C8H10Li4O13 (C2221): theory against experiment

Volume: calculated: r²SCAN+rVV10 8.94 Å³/atom | expt.: 9.24 Å³/atom (120 K, diffraction)